{"compound": "Ca₃CrN₃", "space_group": "No. 63", "method": "PET-OMat-S (machine-learned potential)", "volume [Å³ per atom]": 15.6, "experimental value": "volume 15.72 Å³/atom (diffraction)"}